Calculated properties

ordered Ta0.25Nb0.75Mo (P2/m, no. 10); HSE; average volume per atom 16.5 A^3/atom
BaS3 (Aea2, no. 41); r²SCAN; average volume per atom 28.6 A^3/atom [experiment: BaS3 (P21212): volume = 24.16 Å³/atom (diffraction)]
MgCd2Zn2S5 (Cm); GGA-PBEsol; average volume per atom 21.9 A^3/atom
ScGeSb (P4/nmm, no. 129); PET-OMAD-S (machine-learned potential); average volume per atom 20.8 A^3/atom
InAl5Te3Se3 (Cm, no. 8); rev-vdW-DF2; average volume per atom 29.2 A^3/atom
Nb5WPtAl (Pmm2); GGA-PBEsol; average volume per atom 16.6 A^3/atom
Co4Pd2PtMn2 (C2/m, no. 12); GGA-PBEsol; average volume per atom 12.6 A^3/atom
ordered CdSe0.5S0.5 (Cmmm, no. 65); B1WC; average volume per atom 27.6 A^3/atom
MnFe5Co2 (Cmm2, no. 35); GGA-PBEsol; average volume per atom 10.8 A^3/atom
Ti2Ta2NbRu5 (P4/mmm); GGA-PBEsol; average volume per atom 15.0 A^3/atom
K2Na2HgAs2 (R-3m, no. 166); r²SCAN+D4+SOC; average volume per atom 32.9 A^3/atom
Mo2C (I4/mcm, no. 140); HSE; average volume per atom 11.5 A^3/atom
Cd2SnO4 (C2/m); MACE-MPA-0 (machine-learned potential); average volume per atom 14.0 A^3/atom [experiment: Cd2SnO4 (Pbam): volume = 12.51 Å³/atom (diffraction)]
NiCo2Pt (P3m1, no. 156); GGA-PBEsol; average volume per atom 11.9 A^3/atom
Ta2MoW2CrN6 (C2/m, no. 12); GGA-PBEsol; average volume per atom 9.9 A^3/atom
SrO3 (Aea2, no. 41); PET-OMAD-S (machine-learned potential); average volume per atom 14.0 A^3/atom
TaCo3 (I4/mmm); EAM (force field); average volume per atom 12.4 A^3/atom [experiment: TaCo3 (Pm-3m): volume = 12.36 Å³/atom (diffraction)]
NaAcPb2Se2S2 (Imm2); GGA-PBEsol; average volume per atom 27.4 A^3/atom
ordered Mg0.5Hg0.5Se (C2/c, no. 15); GGA-PBEsol; average volume per atom 24.4 A^3/atom
SnZrS3 (Pnma, no. 62); GGA-PBEsol; average volume per atom 23.1 A^3/atom [experiment: volume = 23.63 Å³/atom (295 K, diffraction)]
Ag2In2SeTe3 (C2, no. 5); GGA-PBEsol; average volume per atom 31.5 A^3/atom
SnPbSeTe (C2, no. 5); SCAN+rVV10; average volume per atom 31.0 A^3/atom
Sr4Pt2Cd6AlGa7 (I-42m, no. 121); r²SCAN; average volume per atom 22.7 A^3/atom
Co6Ga4Sn3Ge (C2); GGA-PBEsol (remark: doubtful: it relaxed to a cell whose proportions differ from the given one's by over 8%); average volume per atom 14.2 A^3/atom
Na3MoO3F3 (R3); DFT-LDA; average volume per atom 12.2 A^3/atom [experiment: volume = 13.31 Å³/atom (diffraction)]
In2SnSiO6 (P31m, no. 157); GGA-PBEsol; average volume per atom 15.4 A^3/atom
Rb4Na2BiAs (C2/m, no. 12); GGA-PBEsol; average volume per atom 38.7 A^3/atom
BaCa2O3 (P-3m1); r²SCAN; average volume per atom 16.1 A^3/atom
Ti3MoSi4 (Cmc21, no. 36); r²SCAN; average volume per atom 14.5 A^3/atom
Pt4Cu2InGa (I4/mmm); PET-OMat-S (machine-learned potential); average volume per atom 15.1 A^3/atom
NaCuZrTe3 (Pnma); r²SCAN+D3(BJ); average volume per atom 26.7 A^3/atom
Al8PNAs2Bi2Sb2 (Pm); GGA-PBEsol; average volume per atom 24.9 A^3/atom